{"formula": "MnCoLi2S4", "sg": "I-4", "xc": "r²SCAN", "largest atomic moment [μB]": 3.33, "magnetisation [T]": 0.00, "size of the spin polarisation at Fermi level [%]": 100, "lead of parallel spins over the best other order [meV per magnetic atom]": -227}
{"formula": "V2AcCaO6", "sg": "Pmn2_1", "xc": "r²SCAN", "largest atomic moment [μB]": 1.09, "magnetisation [T]": 0.00, "size of the spin polarisation at Fermi level [%]": 0.0, "lead of parallel spins over the best other order [meV per magnetic atom]": -52}
{"formula": "VTiMnMgO6", "sg": "P1", "xc": "r²SCAN", "largest atomic moment [μB]": 3.94, "magnetisation [T]": 0.00, "lead of parallel spins over the best other order [meV per magnetic atom]": -8}
{"formula": "Gd2CO", "sg": "I4_1/amd", "xc": "r²SCAN", "largest atomic moment [μB]": 6.93, "magnetisation [T]": 2.56, "size of the spin polarisation at Fermi level [%]": 74, "lead of parallel spins over the best other order [meV per magnetic atom]": 9}
{"formula": "FeF2", "sg": "C2/m", "expt.": "FeF2 (amorphous): saturation moment per atom = 1.3 μB (film, approximate; saturated at high field, below 21 K, magnetization); FeF2 (rutile, P42/mnm): ordered moment = 3.93 μB (single crystal, for Fe, high-energy nonresonant magnetic x-ray diffraction)", "xc": "r2SCAN+U", "remark": "the magnetic order is undecided", "largest atomic moment [μB]": 3.51, "magnetisation [T]": 1.22, "lead of parallel spins over the best other order [meV per magnetic atom]": 0.0}
{"formula": "TiF2", "sg": "P4_2/mnm", "xc": "r2SCAN+U", "largest atomic moment [μB]": 1.39, "magnetisation [T]": 0.00, "lead of parallel spins over the best other order [meV per magnetic atom]": -3.2}
{"formula": "IrOF4", "sg": "C2/c", "xc": "HSE06+D3", "largest atomic moment [μB]": 1.15, "magnetisation [T]": 0.00, "lead of parallel spins over the best other order [meV per magnetic atom]": -198}
{"formula": "dolomite-type TmCrB2O6", "xc": "GGA-PBE", "remark": "4f moments left out", "largest atomic moment [μB]": 2.44, "magnetisation [T]": 0.00, "lead of parallel spins over the best other order [meV per magnetic atom]": -1}
{"formula": "Na2Fe3O6", "sg": "P-1", "xc": "r²SCAN", "largest atomic moment [μB]": 3.83, "magnetisation [T]": 0.00, "lead of parallel spins over the best other order [meV per magnetic atom]": -74}
{"formula": "Mn2CoBr6", "sg": "Pnnm", "xc": "r2SCAN+U", "largest atomic moment [μB]": 4.54, "magnetisation [T]": 0.00, "lead of parallel spins over the best other order [meV per magnetic atom]": -31}
{"formula": "NaMnPO4·3H2O", "sg": "P3", "xc": "r2SCAN+U+rVV10", "largest atomic moment [μB]": 4.29, "magnetisation [T]": 0.00, "lead of parallel spins over the best other order [meV per magnetic atom]": -1}
{"formula": "NiK3F6", "sg": "P4/m", "xc": "r2SCAN+U", "remark": "the magnetic order is undecided", "largest atomic moment [μB]": 0.90, "magnetisation [T]": 0.07, "lead of parallel spins over the best other order [meV per magnetic atom]": 0.0}
{"formula": "Bi4Ti3Gd", "sg": "Fmmm", "xc": "r²SCAN", "largest atomic moment [μB]": 7.19, "magnetisation [T]": 0.44, "size of the spin polarisation at Fermi level [%]": 5, "lead of parallel spins over the best other order [meV per magnetic atom]": 0.0}
{"formula": "Ba2VWO6", "sg": "R-3m", "xc": "r2SCAN+U", "largest atomic moment [μB]": 1.87, "magnetisation [T]": 0.00, "lead of parallel spins over the best other order [meV per magnetic atom]": -90}
{"formula": "Rh3VTi2As3", "sg": "I-4m2", "xc": "GGA-PBE", "largest atomic moment [μB]": 1.07, "magnetisation [T]": 0.08, "size of the spin polarisation at Fermi level [%]": 100, "lead of parallel spins over the best other order [meV per magnetic atom]": 1}
{"formula": "CuMg4Ni2O8", "sg": "P-1", "xc": "r2SCAN+U", "largest atomic moment [μB]": 1.69, "magnetisation [T]": 0.00, "lead of parallel spins over the best other order [meV per magnetic atom]": -6}